Simulation summary

formula & symmetry & method & volume [Å3/atom] & experimental value \\
\hline
barium triselenide & #12 & r2SCAN+rVV10 & 28.9 & BaSe3 (P-421m): volume = 28.15 Å³/atom (diffraction) \\
GaNi$_{6}$Pt$_{5}$ & #71 & DFT (r2SCAN) & 12.9 & - \\